tricobalt boride (space group No. 62); r²SCAN; calculated density: 8.43 g/cm3; decomposition energy ΔE_d (compound minus competing phases): 36 meV atom⁻¹; E_coh per atom: 5.20 eV atom⁻¹; DOS(E_F): 0.78 per eV per atom [measured: density = 8.131 g/cm³ (X-ray)]
Cl4Rb2Sr (space group No. 5); r²SCAN; calculated density: 3.09 g/cm3; decomposition energy ΔE_d (compound minus competing phases): 27 meV atom⁻¹; E_coh per atom: 3.69 eV atom⁻¹
AgAuTe2 (space group No. 123); r2SCAN+rVV10; magnetic moment per atom: 0.0 μ_B/atom
IrPRu (space group No. 62); PBEsol; calculated density: 13.32 g/cm3; DOS(E_F): 0.80 per eV per atom
Mo2N3Sr (space group No. 65); r2SCAN+rVV10; ΔH_f: -0.6 eV atom⁻¹
bismoclite (bismuth chloride oxide); HSE06; computed band gap E_g: 3.6 eV [measured: band gap = 3.3 eV]
CdCsLiS2 (space group No. 119); r2SCAN+rVV10; ΔH_f: -1.3 eV atom⁻¹
Al4CaNiSi2 (space group No. 164); r²SCAN; magnetic moment per atom: 0.0 μ_B/atom
hole in zircon-type HfSiO4 under strains of +1% and −3%; PBEsol+U; polaron stabilisation energy: 0.499 eV; energy barrier for hopping: 0.447 eV; optical trap energy: 2.13 eV
CaN2Ta (space group No. 166); PBE; ΔH_f: -1.2 eV atom⁻¹ [measured: formation enthalpy = -643.7 kJ/mol (powder, high-temperature oxide melt drop solution calorimetry)]
tungsten dioxydibromide (space group No. 26); r2SCAN+D4; ΔH_f: -1.6 eV atom⁻¹ [measured: WO2Br2 (phase not stated): formation enthalpy = -710.4 kJ/mol, or -1.473 eV/atom (single crystal)]
BaO5Ru (space group No. 155); r2SCAN+rVV10; volume per atom: 14 Å^3/atom